{"formula": "arsenolite (As₂O₃)", "xc": "SevenNet-l3i5+D3(BJ) (machine-learned potential)", "cell volume per atom [Å³/atom]": 16.8, "measured": "volume 16.97 Å³/atom (295 K, diffraction)"}
{"formula": "hexagonal Pt₂Si₃", "sg": "No. 194", "xc": "PET-OMat-S (machine-learned potential)", "cell volume per atom [Å³/atom]": 16.3}
{"formula": "rhombohedral MoCu", "sg": "No. 166", "xc": "PBEsol", "cell volume per atom [Å³/atom]": 13.6}
{"formula": "orthorhombic HfTiO₄", "sg": "No. 59", "xc": "PBEsol", "cell volume per atom [Å³/atom]": 10.2}
{"formula": "monoclinic RuAs₄", "sg": "No. 14", "xc": "PBE", "cell volume per atom [Å³/atom]": 19.3}
{"formula": "zinc-blende GaN", "sg": "No. 216", "case": "at a pressure of 2 GPa", "xc": "Tersoff (force field)", "cell volume per atom [Å³/atom]": 11.3, "measured": "GaN (P63mc) at ambient pressure: volume 11.52 Å³/atom (diffraction)"}
{"formula": "hexagonal Mn₆AlBSb", "sg": "No. 174", "case": "treated as non-magnetic", "xc": "PBE", "cell volume per atom [Å³/atom]": 11.9}
{"formula": "tetragonal ZrSiTe", "sg": "No. 129", "xc": "PET-OMAD-S+D3(BJ) (machine-learned potential)", "cell volume per atom [Å³/atom]": 19.5, "measured": "volume 21.58 Å³/atom (diffraction)"}
{"formula": "monoclinic TiRuV₄W₂O₂₀", "sg": "No. 6", "case": "+2.4% strain applied along the [001] axis", "xc": "PET-OMAD-S (machine-learned potential)", "cell volume per atom [Å³/atom]": 15.6}
{"formula": "In6MoO12", "sg": "R-3", "xc": "CHGNet 0.3.0 (machine-learned potential)", "cell volume per atom [Å³/atom]": 12.8}
{"formula": "tetragonal ScGaN₂", "sg": "No. 123", "xc": "PBE", "cell volume per atom [Å³/atom]": 10.8}
{"formula": "rhombohedral SnSi₄C₅", "sg": "No. 160", "case": "-0.8% strain applied along the [0001] axis", "xc": "GFN1-xTB (tight binding)", "cell volume per atom [Å³/atom]": 11.6}
{"formula": "B1 InP", "xc": "PBEsol", "cell volume per atom [Å³/atom]": 20.3, "measured": "InP (F-43m): volume 25.27 Å³/atom (diffraction)"}
{"formula": "cubic Mg₂C", "sg": "No. 225", "case": "-3.6% strain applied along the [001] axis", "xc": "LDA", "cell volume per atom [Å³/atom]": 12.4}
{"formula": "tetragonal CsCu₄Se₃", "sg": "No. 123", "xc": "r2SCAN", "cell volume per atom [Å³/atom]": 21.1}
{"formula": "Al3Zn", "sg": "Pm-3m", "xc": "PBEsol", "cell volume per atom [Å³/atom]": 15.8}